KIBr (C2/m) / GGA-PBEsol / total (electronic + ionic) dielectric constant 5.9
Rb2CaThTe4 (P2/m) / r²SCAN / total (electronic + ionic) dielectric constant 10.7
wakefieldite (yttrium orthovanadate), ε_biax = -4.5% in the (001) plane, all other strains zero / r²SCAN / total (electronic + ionic) dielectric constant 10.2; vs observed: unstrained YVO4 (I41/amd): static permittivity = 9.9 (polycrystal, microwave dielectric measurement)
NaAgF2 (P21/m), ε = +2% along [100], all other strain components zero / r²SCAN / total (electronic + ionic) dielectric constant 9.1